Q: What does mBEEF give for YInNa2IBr5 (No. 1) (remark: doubtful: it includes the strain energy of another functional's geometry)?
A: The energy of formation is -1.7 eV/atom.

Q: What does HSE06 give for TaRu (P4/nmm)?
A: The density of states within about 0.2 eV of the Fermi level is 0.495 states/eV per atom and the mean Fermi velocity is 5.452 10⁵ m/s.

Q: What does optPBE-vdW give for AlAuHf (No. 194)?
A: The density of states within about 0.2 eV of the Fermi level is 0.814 states/eV per atom and the energy relative to the F-43m structure is 3.14 meV/atom.

Task: estimate the PET-OMAD-S+D3(BJ) (machine-learned potential) result for Ag8Te3Se (P1).
Answer: shear modulus (Hill average) 10.30 GPa, Young's modulus (Hill average) 29.24 GPa, highest zone-centre vibration of the computed cell 200.8 cm⁻¹, energy of mixing from Ag2Te and Ag2Se in the P212121 structure 4.463 meV/atom, Poisson's ratio (Hill average) 0.419 and longitudinal speed of sound in a polycrystal 2.848 km/s

Q: What does r2SCAN give for zinc-blende CdSe (F-43m) (+2% uniaxial strain along [110])?
A: The volume is 29 Å³/atom.
As measured, unstrained CdSe (P63mc) has a volume of 28.05 Å³/atom (diffraction).

Task: estimate the PBEsol+DMFT result for AgMo (No. 11).
Answer: largest lasting moment of a d shell in the paramagnet 0.056 μB, largest instantaneous moment of a d shell 1.791 μB and mass enhancement of the quasiparticles 1.107

Q: What does r2SCAN give for NaLi2AsBr6 (R-3)?
A: The computed smallest direct gap is 3.440 eV.

Task: estimate the PBEsol result for Zr3SiSe (No. 63) (+2.4% biaxial strain in the (001) plane, other dimensions held).
Answer: lowest optical phonon at the zone centre (negative if imaginary) 73.92 cm⁻¹

Q: What does WC give for Ag3Pt (No. 221) (at 2 GPa) (remark: doubtful)?
A: The density of states within about 0.2 eV of the Fermi level is 0.294 states/eV per atom.

Q: What does PBEsol give for Cd6S3Se2Te (No. 115)?
A: The energy of formation is -0.6 eV/atom.

Task: estimate the PET-OMAD-S (machine-learned potential) result for K2NaInI4 (P2/m).
Answer: volume 40 Å³/atom

Task: estimate the PBEsol result for CuCaBa (No. 129).
Answer: bulk modulus 21 GPa

Task: estimate the DD-r2SCANH result for HfSeH2 (No. 166) (-3% biaxial strain in the (0001) plane, other dimensions held).
Answer: computed band gap 1.1 eV

Q: What does PBEsol give for Fe2YP2 (No. 139)?
A: The volume is 13 Å³/atom.

Task: estimate the r2SCAN result for La3O4I (No. 123).
Answer: mean electron mass 1.69 m_e

Task: estimate the HSE06 result for MgTiIrZn (F-43m).
Answer: density of states within about 0.2 eV of the Fermi level 0.578 states/eV per atom and mean Fermi velocity 4.275 10⁵ m/s

Q: What does rVV10 give for Pt3ZrS8 (No. 164)?
A: The lowest optical phonon at the zone centre (negative if imaginary) is -109.8 cm⁻¹.

Task: estimate the PBEsol0 result for zinc blende ZnO (+2.4% uniaxial strain along [001], other dimensions held).
Answer: computed smallest direct gap 2.993 eV, energy relative to the unstrained cell 3.876 meV/atom and uniaxial stress, positive in tension 4.428 GPa
As measured, unstrained ZnO (zinc blende, F-43m) has a band gap of 3.27 eV.

Q: What does PBEsol give for GaZrSc2C (No. 123)?
A: The density of states within about 0.4 eV of the Fermi level is 0.393 states/eV per atom.

Q: What does r2SCAN give for NbTaZr2Ge2 (No. 71) (+3% biaxial strain in the (001) plane)?
A: The lowest optical phonon at the zone centre (negative if imaginary) is 108.2 cm⁻¹.

Q: What does r2SCAN give for cubic barium disilicide?
A: The volume is 26 Å³/atom.
Experiment gives BaSi2 (P-3m1) a volume of 25.20 Å³/atom (diffraction).

Task: estimate the r2SCAN result for Sn4SiGe3 (No. 25) (+4.5% shear strain between [001] and [100]).
Answer: lowest optical phonon at the zone centre (negative if imaginary) 34.94 cm⁻¹

Q: What does M11 give for CdFeCs2C6N6 (No. 225)?
A: The computed band gap is 10.1 eV.

Q: What does optB86b-vdW give for PtRhRu2 (No. 10) (remark: doubtful: the average over energy may be far from the value at the Fermi level itself, and can even change the other way)?
A: The density of states within about 0.2 eV of the Fermi level is 1.252 states/eV per atom.

Q: What does PBEsol give for K2BaTa2O7 (I4/mmm) (remark: without LO-TO splitting)?
A: The top optical phonon is 801 cm-1.

Task: estimate the PET-OMAD-S (machine-learned potential) result for CuHf (No. 51) (remark: doubtful).
Answer: energy of formation -0.1 eV/atom

Q: What does rVV10 give for POF (No. 4)?
A: The lowest optical phonon at the zone centre (negative if imaginary) is 58.77 cm⁻¹.

Q: What does MACE-MPA-0 (machine-learned potential) give for cubic perovskite HfSnO3?
A: The volume is 14 Å³/atom.

Q: What does r2SCAN give for CuAgHgGeSe3Te (P1)?
A: The computed band gap is 0.0 eV.

Task: estimate the PBEsol result for AlGa2As3 (No. 119).
Answer: volume 23 Å³/atom

Task: estimate the GFN1-xTB (tight binding) result for AlGa3NAs3 (No. 8).
Answer: lowest optical phonon at the zone centre (negative if imaginary) 45.70 cm⁻¹

Q: What does r2SCAN give for Zn2Co2Si (No. 164) (on the lattice of Co2Al2Si)?
A: The resistivity from phonons at 300 K (in the basal plane) is 12.26 μΩ cm, the resistivity from phonons at 300 K (along c) is 30.30 μΩ cm, the electron-phonon coupling constant λ is 0.229 and the electrons' mean free path at 300 K is 8.742 nm.